formula, space group, system, measured, theory, result
Mg2Ni3Si Laves phase, -, -, -, r2SCAN meta-GGA, formation energy -0.44 eV/atom
Ac2O3, P-3m1, -, volume = 18.16 Å³/atom (diffraction), r2SCAN meta-GGA, volume 18.3 Å³/atom
"HfO2: the (−111) surface of monoclinic HfO2 with 3 O and 2 H added, structure 25f415", -, -, -, PBEsol, energy from the start -0.54 eV
Tl3InCl4, Im-3m, -, -, r2SCAN+rVV10, volume 27.2 Å³/atom
trigonal Ba3GaIr2 (10-10) surface, "P-31m, trigonal", -, -, r2SCAN meta-GGA, work function 2.54 eV
WReSiB, Pmmm, -, -, r2SCAN meta-GGA, volume 11.9 Å³/atom
Mg2PtZn, Fm-3m, (110) surface, -, RPBE, adsorption energy of H by RPBE -0.14 eV; adsorption energy of CO by RPBE -0.73 eV; adsorption energy of H less that of CO by RPBE 0.59 eV
surface of NC–Si–NH–Si(NH)(O)–F dimers strained by +1%, -, -, -, DFT (PBE), strain and crowding energy 0.90 eV per dimer; ionisation energy 6.15 eV
Sr2ScSn2, Cmmm, -, -, r2SCAN meta-GGA, density 4.65 g/cm³; energy above competing phases 41 meV/atom; cohesive energy 3.55 eV/atom; states at Fermi level 0.23 per eV per atom
trigonal As3Ce2Cs, "P-3m1, trigonal", -, -, r2SCAN+rVV10, net magnetic moment 0.00 μB/atom
tetragonal O2Pb, "P42/nmc, tetragonal", -, O2Pb (P42/mnm): volume = 13.87 Å³/atom (diffraction), HSE06+D3, volume 12.5 Å³/atom
orthorhombic BaGeNi (100) surface, "Pnma, orthorhombic", spin polarisation off, -, r2SCAN meta-GGA, surface energy 0.75 J/m2